Simulation summary

We ran AM05 on Sr2Ag2SeTeF2 [P4mm] and found that its volume per atom is 20.8 Å3/atom.
We ran DFT-PBEsol on Ag2Br5ClNa4 [Cmmm] and found that its conduction-band effective mass is 0.30 mₑ.
When AgInSc2 [Fm-3m] is calculated with AM05, the wavenumber of the lowest-lying optical phonon at the Brillouin zone centre (negative if imaginary) is 72.06 cm⁻¹.
We ran HISS+SOC on Cd2HgMgS4 [P3m1] and found that its calculated band-gap energy is 2.19 eV.
When BrFK2 [R-3m] is calculated with DFT-r2SCAN, the ΔE_f is -2.44 eV/atom.
When KRhO2 [R3m] is calculated with MACE-MPA-0 (machine-learned potential), the bulk modulus B_0 is 99 GPa.
We ran DFT-r2SCAN on cubic BSb and found that its highest Γ-point phonon frequency of the simulation cell is 631.7 cm⁻¹.
When AsIn4P3 [Amm2] is calculated with optB86b-vdW, the ΔE_f is -0.19 eV/atom.
When BrH4ILiNaO2 [Pm] is calculated with DFT (LDA), the wavenumber of the lowest-lying optical phonon at the Brillouin zone centre (negative if imaginary) is 44.43 cm⁻¹, the ε_∞ (isotropic average) is 3.136 and the long-wavelength index of refraction (isotropic average) is 1.771.
When Cd3HgSeTe5Zn2 [Cm] is calculated with HSEsol, the volume per atom is 30.8 Å3/atom.
When HfPtSi [Pnma] is calculated with DFT (LDA), the volume per atom is 15.5 Å3/atom. When it is measured, the volume is 15.91 Å³/atom (diffraction).
When AgMgPdPt [Pmmm] is calculated with SCAN, the volume per atom is 15.4 Å3/atom.